PBEsol predicts that potassium tantalum niobium oxide (K2TaNbO6) (P4/mmm, #123) (+2.4% shear strain between [100] and [001]) (remark: without LO-TO splitting) has a highest-frequency Γ mode without LO–TO splitting of 819 1/cm. MACE-MPA-0+D3(BJ) (machine-learned potential) predicts that AlPS4 (I222) (+2.4% biaxial strain in the (001) plane) (remark: doubtful: it relaxed to a cell whose proportions differ from the given one's by over 8%; without LO-TO splitting) has a highest-frequency Γ mode without LO–TO splitting of 562 1/cm. PET-MAD-S 1.6 (machine-learned potential) gives β-HgS (F-43m, #216) (remark: without LO-TO splitting) a highest-frequency Γ mode without LO–TO splitting of 149 1/cm. As measured, HgS (F-43m) has a highest zone-centre phonon of 177 cm⁻¹ (film, optical spectra). PET-OMat-S (machine-learned potential) predicts that RuNiAl2 intermetallic (P4/mmm, #123) (+1.6% uniaxial strain along [001], other dimensions held) (remark: without LO-TO splitting) has a highest-frequency Γ mode without LO–TO splitting of 359 1/cm. MACE-MPA-0 (machine-learned potential) predicts that rocksalt LiI (remark: without LO-TO splitting) has a highest-frequency Γ mode without LO–TO splitting of 88 1/cm. Experimentally, LiI (Fm-3m) has a highest zone-centre phonon of 144 cm⁻¹ (film, far-infrared transmission). PET-OMat-S+D3(BJ) (machine-learned potential) predicts that Ga2SeS (P-6m2, #187) (-1.5% biaxial strain in the (0001) plane) (remark: without LO-TO splitting) has a highest-frequency Γ mode without LO–TO splitting of 349 1/cm. Measurements on unstrained GaSe0.5S0.5 (alloy, layered hexagonal, P63/mmc) find a highest zone-centre phonon of 340 cm⁻¹ (Raman spectroscopy). LDA gives SbBiSe2Te (R3m, #160) (remark: without LO-TO splitting) a highest-frequency Γ mode without LO–TO splitting of 182 1/cm. As measured, SbBiSe2Te (R3m) has a highest zone-centre phonon of 186.6 cm⁻¹ (5 K, polarised Raman scattering). PBE predicts that Li2CS3 (P6_3/mcm, #193) (remark: without LO-TO splitting) has a highest-frequency Γ mode without LO–TO splitting of 856 1/cm. vdW-DF-cx predicts that TaMo intermetallic (Pm-3m, #221) (remark: without LO-TO splitting) has a highest-frequency Γ mode without LO–TO splitting of 226 1/cm. PBEsol gives Ti6ZnSn (P-6m2) (remark: without LO-TO splitting) a highest-frequency Γ mode without LO–TO splitting of 281 1/cm. PBEsol gives InAl3 intermetallic (P-6m2, #187) (on the lattice of CdAl3) (remark: without LO-TO splitting) a highest-frequency Γ mode without LO–TO splitting of 329 1/cm. LDA predicts that Ge3Si (P-4m2) (remark: without LO-TO splitting) has a highest-frequency Γ mode without LO–TO splitting of 404 1/cm. PBEsol gives WC-type VC (-1% biaxial strain in the (0001) plane) (remark: without LO-TO splitting) a highest-frequency Γ mode without LO–TO splitting of 564 1/cm. vdW-DF-cx gives 2H-SiGe (+3.6% biaxial strain in the (0001) plane, other dimensions held) (remark: without LO-TO splitting) a highest-frequency Γ mode without LO–TO splitting of 377 1/cm. Experiment gives Si0.5Ge0.5 (diamond-type random alloy, Fd-3m) a highest zone-centre phonon of 490 cm⁻¹ (film, 300 K, Raman scattering). PBE gives MgB2TiO6 (R-3, #148) (remark: without LO-TO splitting) a highest-frequency Γ mode without LO–TO splitting of 1178 1/cm. r2SCAN gives ZnSiO3 (C2/m, #12) (+1% uniaxial strain along [010]) (remark: without LO-TO splitting) a highest-frequency Γ mode without LO–TO splitting of 927 1/cm. MACE-MPA-0 (machine-learned potential) gives lead magnesium molybdenum oxide (Pb2MgMoO6) (C2/m, #12) (remark: without LO-TO splitting) a highest-frequency Γ mode without LO–TO splitting of 739 1/cm. PBE gives an ultrathin sheet of GeSSe (on the lattice of SnSSe) (remark: without LO-TO splitting) a highest-frequency Γ mode without LO–TO splitting of 314 1/cm. PBEsol gives magnesium zinc selenide (MgZn3Se4) (P3m1, #156) (on the lattice of MgZn3S4) (remark: without LO-TO splitting) a highest-frequency Γ mode without LO–TO splitting of 392 1/cm. MACE-MPA-0 (machine-learned potential) gives strontium tin arsenide (SrSn2As2) (R-3m, #166) (+1.6% biaxial strain in the (0001) plane, other dimensions held) (remark: without LO-TO splitting) a highest-frequency Γ mode without LO–TO splitting of 171 1/cm. PET-OMAD-S (machine-learned potential) gives D022 Al3Ti (I4/mmm, #139) (at 3 GPa) (remark: without LO-TO splitting) a highest-frequency Γ mode without LO–TO splitting of 351 1/cm. MACE-MPA-0 (machine-learned potential) predicts that tantalum niobium carbide (TaNbC2) (R-3m, #166) (remark: without LO-TO splitting) has a highest-frequency Γ mode without LO–TO splitting of 675 1/cm. PET-MAD-S 1.6 (machine-learned potential) predicts that scandium indium nitride (Sc3InN4) (P4/mmm, #123) (remark: without LO-TO splitting) has a highest-frequency Γ mode without LO–TO splitting of 623 1/cm. PET-MAD-S 1.6+D3(BJ) (machine-learned potential) gives monoclinic InSe (C2/m, #12) (remark: without LO-TO splitting) a highest-frequency Γ mode without LO–TO splitting of 227 1/cm. In experiments on InSe (gamma (layered), R3m), the highest zone-centre phonon is 227 cm⁻¹ (Raman).